## Mg8S7Se (P3m1), uniaxially strained by +1% along [1-100], zero transverse strain
DFT-r2SCAN results
calculated minimum direct energy gap: 3.191 eV

## KLiBi2O6 (R32), at 3 GPa
PBE0@PBE results
calculated minimum direct energy gap: 1.653 eV

## InAlP2 (P3m1), +1% (0001) biaxial strain, out-of-plane dimension fixed
GW (G0W0 from PBE) results
calculated minimum direct energy gap: 1.860 eV
measured: In0.5Al0.5P (zincblende random alloy, F-43m): smallest direct gap = 2.6 eV (film, low-temperature optical absorption)

## HfV2O7 (Pa-3)
DFT-HSE06 results
calculated minimum direct energy gap: 4.093 eV

## InGaPAs (P-4m2), +0.75% biaxial strain parallel to (001)
LAK results
calculated minimum direct energy gap: 0.984 eV

## SnSi7Ge8 (P-4m2), +4.5% [001]/[100] shear strain
DFT-PBE results
calculated minimum direct energy gap: 0.219 eV

## SnCdO2 (P4mm), in the unit cell of SnZnO2
HSE06@PBE results
calculated minimum direct energy gap: 1.549 eV

## CuAu-ordered GaAlN2
rSCAN results
calculated minimum direct energy gap: 3.373 eV

## ScYGaN3 (C2/c)
HSEsol results
calculated minimum direct energy gap: 1.965 eV

## MoSeTe (P63mc), +1.6% (0001) biaxial strain, out-of-plane dimension fixed
PBEsol0 results
calculated minimum direct energy gap: 2.379 eV

## MgCdSc4O8 (F-43m), on the lattice of MgCdIn4O8
DFT-HSE06 results
calculated minimum direct energy gap: 4.903 eV

## cubic BaSnO3 (Pm-3m)
rSCAN results
calculated minimum direct energy gap: 1.962 eV
measured: smallest direct gap = 3.57 eV (cubic perovskite, single crystal, 300 K, STEM-EELS)